Simulation summary

When monoclinic Li$_{4}$Mo$_{5}$O$_{10}$ [C2, monoclinic] is calculated with r²SCAN+U, the site magnetic moment (max.) is 1.69 μ_B, the magnetization is 0.11 T and the energy of the lowest non-ferromagnetic order relative to the ferromagnetic state is -154 meV per magnetic atom.
When tetragonal CuZrF$_{6}$ [I4/mmm, tetragonal] is calculated with DFT-r2SCAN, the site magnetic moment (max.) is 0.82 μ_B, the magnetization is 0.00 T and the energy of the lowest non-ferromagnetic order relative to the ferromagnetic state is -3 meV per magnetic atom.
In the lab, MoF3 (distorted ReO3 type, R-3c) shows an ordered moment of 3 μB (for Mo). We ran DFT-r2SCAN on tetragonal MoF$_{3}$ [P4/mmm, tetragonal] and found that its site magnetic moment (max.) is 1.17 μ_B, its magnetization is 0.00 T and its energy of the lowest non-ferromagnetic order relative to the ferromagnetic state is -192.1 meV per magnetic atom.
We ran r²SCAN+U on trigonal MnICl [P-3m1, trigonal] (remark: the magnetic order is undecided) and found that its site magnetic moment (max.) is 4.60 μ_B, its magnetization is 0.00 T and its energy of the lowest non-ferromagnetic order relative to the ferromagnetic state is 0.0 meV per magnetic atom.
When hexagonal CrAsO$_{3}$ [P6$_{3}$mc, hexagonal] is calculated with r²SCAN+U, the site magnetic moment (max.) is 2.40 μ_B, the magnetization is 0.00 T and the energy of the lowest non-ferromagnetic order relative to the ferromagnetic state is -103 meV per magnetic atom.
Experiment gives CsVI3 (P63/mmc) an ordered moment of 1.64 μB (for V, extrapolated to 0 K, by neutron scattering). We ran PBE+U on hexagonal CsVI$_{3}$ [P6$_{3}$/mmc, hexagonal] and found that its site magnetic moment (max.) is 2.69 μ_B, its magnetization is 0.00 T and its energy of the lowest non-ferromagnetic order relative to the ferromagnetic state is -40 meV per magnetic atom.
We ran DFT-r2SCAN on rhombohedral Eu$_{2}$AlTaO$_{6}$ [R-3, rhombohedral] and found that its site magnetic moment (max.) is 6.73 μ_B, its magnetization is 1.39 T and its energy of the lowest non-ferromagnetic order relative to the ferromagnetic state is 4 meV per magnetic atom.
In experiments on MnCoRhGa (alloy, Fm-3m), the saturation moment per atom is 0.8475 μB (5 K, SQUID magnetometry). We ran DFT-r2SCAN on cubic MnCoRhGa [F-43m, cubic] and found that its site magnetic moment (max.) is 3.59 μ_B, its magnetization is 0.00 T, its modulus of the electron spin polarization P(E$_{F}$) is 0.0 % and its energy of the lowest non-ferromagnetic order relative to the ferromagnetic state is -22 meV per magnetic atom.